First-principles data

At the HSE06+D3 level, CeCoIn5 in P4/mmm shows a heat of formation of -0.37 eV/atom.

According to optB88-vdW, kesterite-type Cu2ZnGeSe4 has an a-axis length of 5.669 angstrom and a c lattice constant of 11.239 angstrom. Measurements on it find a = 5.607, c = 11.04 Å (powder XRD).

According to vdW-DF-cx, Al1 O8 Te2 V1 in P2_1/c has an a-axis length of 7.802 angstrom, a lattice parameter b of 4.825 angstrom, a c lattice constant of 17.542 angstrom and a β angle of 113.18 deg. When Al1 O8 Te2 V1 (P21/c) is measured, a = 7.935 Å (298 K, X-ray diffraction, on the paper's own axes).

At the GGA-PBE level, Ba4Ru3O10 (barium ruthenium oxide) in Cmce shows a C33 of 136 GPa, a C44 of 46.6 GPa and a C66 of 36.3 GPa.

According to r2SCAN meta-GGA, Cs2HgSn3Se8 (cesium mercury tin selenide) in P2_12_12_1 has an a-axis length of 8.067 angstrom, a lattice parameter b of 13.093 angstrom and a c lattice constant of 18.776 angstrom. Measurements on it find a = 7.92, b = 12.666, c = 18.538 Å (293 K, diffraction, on the paper's own axes).

At the BLYP level, GdPt intermetallic in Pnma shows a spin moment per Gd atom of 6.92 μB.

According to RPBE, Nb4AlC3 (niobium aluminum carbide) in P6_3/mmc has a C33 of 336 GPa, a C44 of 154 GPa and a C66 of 148 GPa.

At the vdW-DF-cx level, pyrite-type NiSe2 in Pa-3 shows a calculated energy band gap of 0.00 eV.

At the optB88-vdW level, chalcopyrite CuFeS2 shows a volume per atom of 18.0 Å3/atom. In the lab, it shows a volume of 18.22 Å³/atom (diffraction).

At the r2SCAN0 level, half-Heusler TiPtSn in F-43m shows a calculated energy band gap of 2.14 eV.

According to HSEsol, Ti2AlC MAX phase in P6_3/mmc has a Debye temperature of 785 K. When it is measured, the Debye temperature is 741 K (211 MAX phase, from elastic constants).

At the vdW-DF-cx level, ScNi2 intermetallic in Fd-3m shows a net magnetization of 0.00 μB/atom.